Calculated properties

1. rock-salt BaO (Fm-3m), -1% biaxial strain in the (001) plane: PET-OMat-S (machine-learned potential) lowest zone-center optical phonon frequency (negative if imaginary) 59.96 cm⁻¹
2. Al7PAs6 (R3m, rhombohedral): GGA-PBEsol static k value 11.4
3. Au2GeSiS4 (Fmm2, orthorhombic): GGA-PBEsol (remark: without LO-TO splitting) highest phonon wavenumber at q = 0 (without LO–TO splitting) 496 cm⁻¹
4. lanthanum iron zinc oxide (La2FeZnO6) (R-3, rhombohedral): GGA-PBEsol a 5.504 Å, length of lattice vector c 13.06 Å, mass per unit volume 7.200 g cm⁻³, average nearest-neighbor distance 1.997 Å
5. PtCu (Pmma): HSE06 hybrid DFT formation energy -0.16 eV/atom
6. intermetallic AuCu5 (P-62m, hexagonal), using the AuZn5 cell parameters: r2SCAN meta-GGA electronic density of states near the Fermi level (within about 0.2 eV) 0.314 states/eV per atom
7. Hg2Te2Se3S (Cm, monoclinic), biaxial ε∥ = -1.5%, (001) plane: r²SCAN+D3(BJ) E_strain 4.273 meV/atom, mean in-plane stress (negative in compression) -1.761 GPa
8. γ-magnesium orthogermanate: HSE06 hybrid DFT cell volume per atom 10.0 Å³/atom; vs experiment: volume = 10.01 Å³/atom (diffraction)
9. Li3NbS3Te (R3m, rhombohedral), biaxial ε∥ = +1%, (0001) plane: r2SCAN meta-GGA (remark: without LO-TO splitting) highest phonon wavenumber at q = 0 (without LO–TO splitting) 475 cm⁻¹
10. copper scandium gallium selenide (Cu2ScGaSe4) (I-42m, tetragonal): HSE06 hybrid DFT calculated Eg (direct) 1.977 eV, directional harmonic mean hole mass ⟨1/mh*⟩⁻¹ 0.761 m₀
11. TiPtSi (F-43m): r2SCAN meta-GGA calculated Eg 1.10 eV
12. zinc lead arsenide (ZnPbAs2) (R3m, rhombohedral), using the ZnSnAs2 cell parameters: HSE06 hybrid DFT calculated Eg 0.00 eV
13. indium gallium aluminum arsenide (InGa3Al4As8) (R3m, rhombohedral): GGA-PBEsol directional harmonic mean hole mass ⟨1/mh*⟩⁻¹ 0.217 m₀, arithmetic mean of the Voigt and Reuss shear moduli 38.44 GPa, modulus of elasticity (Hill average) 97.14 GPa, elastic tensor component C11 126.6 GPa, elastic tensor component C12 42.55 GPa
14. K2AcScSe4 (P2/m): r2SCAN meta-GGA average nearest-neighbor distance around K (CN = 6) 3.349 Å
15. rubidium sodium cadmium telluride (RbNaCdTe2) (I-4m2, tetragonal): WC cell volume per atom 33.9 Å³/atom
16. InAl3P2As2 (P-4m2, tetragonal), -1% uniaxial deformation along [110]: DD-RSH-CAM calculated Eg 1.96 eV
17. strontium actinium gallium oxide (SrAcGaO4) (I4mm, tetragonal): r2SCAN meta-GGA cell volume per atom 13.9 Å³/atom
18. intermetallic Sr2Ag6AlGa3 (P-6m2, hexagonal): DFT-LDA calculated Eg 0.00 eV
19. intermetallic Co4NiAu (P4/mmm, tetragonal): r2SCAN meta-GGA (remark: without LO-TO splitting) highest phonon wavenumber at q = 0 (without LO–TO splitting) 262 cm⁻¹
20. ordered Pt3Si1.5Ge0.5 (C2/m, monoclinic): PET-OMat-S (machine-learned potential) polycrystalline transverse sound velocity 2.143 km/s, Debye characteristic temperature from elastic data 287.2 K
21. zircon-type scandium vanadate, at 4 GPa: BLYP calculated Eg 2.80 eV; vs experiment: ScVO4 (I41/amd) at ambient pressure: optical gap = 3.49 eV (77 K, lowest band of the luminescence excitation spectrum)
22. Cs2BaZn2Se3S (Cm, monoclinic): GGA-PBEsol formation energy -1.20 eV/atom
23. WTiZrSnS8 (P-1, triclinic): N12 cell volume per atom 21.2 Å³/atom
24. intermetallic Ta4Nb3 (R-3m, rhombohedral): GGA-PBEsol electronic density of states near the Fermi level (within about 0.2 eV) 1.365 states/eV per atom, arithmetic mean of the Voigt and Reuss shear moduli 55.83 GPa, modulus of elasticity (Hill average) 153.0 GPa, elastic tensor component C11 269.0 GPa, elastic tensor component C12 157.7 GPa, elastic tensor component C13 163.9 GPa